DFT results

According to r2SCAN, tetragonal Al6HfLi [P4/mmm] has a shear modulus μ of 63 GPa and an E-modulus of 153 GPa.
At the RPBE level, the (0001) surface of Sr3CoN3 [P63/m] shows an adsorption energy of atomic hydrogen at the GGA-RPBE level of -0.63 eV, an adsorption energy of atomic chlorine at the GGA-RPBE level of -2.78 eV and a RPBE adsorption energy of H relative to that of Cl of 2.15 eV.
At the PBEsol level, the orthorhombic Ge2Y (170) surface [Cmmm] shows a surface energy σ of 0.84 J/m2.
At the r2SCAN level, the copper interstitial in orthorhombic MgN4Ta2 [Cmcm] (remark: may include the filling of a band) shows an interstitial copper binding energy of -2.19 eV.
At the r2SCAN+rVV10 level, trigonal Ca2O12Sc6Sr [P-3] shows a formation energy per atom of -3.72 eV per atom.
At the r2SCAN+U level, the (11-20) surface of CdNiFe4O8 [R3m] (remark: with the H2O split) shows an E_ads (H2O, metal/metalloid ion site) of -1.77 eV and an adsorption energy difference (H2O minus NH3) at a metal or metalloid cation site of -0.23 eV.
According to r2SCAN+rVV10, Y2MnS4 [Cmc21] has a computed energy band gap of 1.17 eV.
At the r2SCAN level, arsenolite (arsenic trioxide) [Fd-3m] shows a D_calc of 3.72 g cm⁻³ and an E_coh of 4.11 eV per atom. Measurements on it find a density of 3.86 g/cm³ (arsenolite, 298 K) and a cohesive energy of 4.1007 eV per atom (arsenolite, 0 K).
According to r2SCAN, pyrochlore Gd2Mn2O7 has a magnetic moment of 1.82 Bohr magnetons per atom.
At the r2SCAN+U level, triclinic Ca12Fe8O48Si5Zr7 [P-1] shows a maximum local moment m_max of 3.78 μ_B, a μ_0M of 0.00 T and an energy gain of the FM state over the most stable alternative spin configuration of -14.6 meV per magnetic atom.
According to r2SCAN, the rhombohedral InO2Sn (01-15) surface [R-3m] has a surface energy σ of 0.49 J/m2.
According to r2SCAN, rhombohedral AuC2Hf4N [R-3m] has a cell volume per atom of 14.2 Å³ per atom.
At the r2SCAN+U level, monoclinic Mg8O16V5 [C2/m] (remark: the magnetic order is undecided) shows a magnetic moment of 0.00 Bohr magnetons per atom.
At the r2SCAN level, rhombohedral AlOZr6 [R-3] shows a magnetic moment of 0.00 Bohr magnetons per atom.
According to the study of doping limits (r2SCAN, against HSE06's band edges), tetragonal strontium lanthanum aluminate [I4mm] has an n-type doping limit below the conduction band minimum of 0.35 eV and a p-type pinning level E_pin − E_VBM of 1.50 eV.
At the r2SCAN level, orthorhombic La3Pt4Zn4 [Immm] shows a formation energy per atom of -0.97 eV per atom.
According to r2SCAN, the monoclinic BN4Zr5 (101) surface [C2/m] has a work function φ of 2.63 eV.
According to LDA, L12 scandium trialuminide has a formation energy per atom of -0.50 eV per atom. Experiment gives ScAl3 (Pm-3m) a formation enthalpy of -174 kJ/mol, or -0.451 eV/atom (L12 ordered cubic, 300 K).
According to r2SCAN+D4, monoclinic I4LiY [P2/m] has a shear modulus μ of 7 GPa and an E-modulus of 17 GPa.
According to r2SCAN, tetragonal Ag2CaO4 [I4_1/a] has a formation energy per atom of -1.11 eV per atom.
According to r2SCAN, the hydrogen interstitial in zinc silicate-IV has an effective volume of one added hydrogen atom of 9.1 Å^3 and a M_tot(host cell + one H atom) − M_tot(host cell) of 0.00 μ_B.
According to r2SCAN, hexagonal GeSc4Te3 [P6_3/mmc] has a shear modulus μ of 43 GPa and an E-modulus of 108 GPa.
According to r2SCAN, the lithium interstitial in rhombohedral C2HfMo [R3m] has an interstitial lithium binding energy of -2.22 eV, a voltage on addition of one Li atom of -2.22 V, an effective volume of one added lithium atom of 5.8 Å^3 and a M_tot(host cell + one Li atom) − M_tot(host cell) of 0.00 μ_B.
At the r2SCAN level, the tetragonal AgScSn2 (211) surface [P4/mmm] shows a work function φ of 4.01 eV.
At the HSE06 level, rhombohedral FeMg7O16 [R-3] shows a computed energy band gap of 3.31 eV.
According to r2SCAN, hexagonal scandium monosulfide [P6_3/mmc] (spin polarization neglected) has a cell volume per atom of 18.0 Å³ per atom. Measurements on ScS (Fm-3m) find a volume of 17.23 Å³/atom (diffraction).
At the r2SCAN+rVV10 level, the orthorhombic CuHf4Rh (001) surface [Cmmm] shows a surface energy σ of 2.24 J/m2.
According to HSE06, Ag3Sn2Si3P6 [I-43m] has a computed direct band gap of 0.52 eV and a computed energy gap including spin-orbit interaction of 0.47 eV.
According to LDA, the (311) surface of C15 TaV2 [Fd-3m] has a surface energy σ of 3.05 J/m2.
According to r2SCAN, the carbon interstitial in tetragonal Nb4O6Sr [P4/mmm] has an interstitial carbon binding energy of 0.03 eV, an effective volume of one added carbon atom of 6.2 Å^3 and a M_tot(host cell + one C atom) − M_tot(host cell) of 0.00 μ_B.
At the r2SCAN level, cubic FeSbZr [F-43m] shows an incompressibility of 115 GPa.
According to PBEsol, the (100) surface of spinel ZnGa2O4 [Fd-3m] has an ionization potential of 6.23 eV.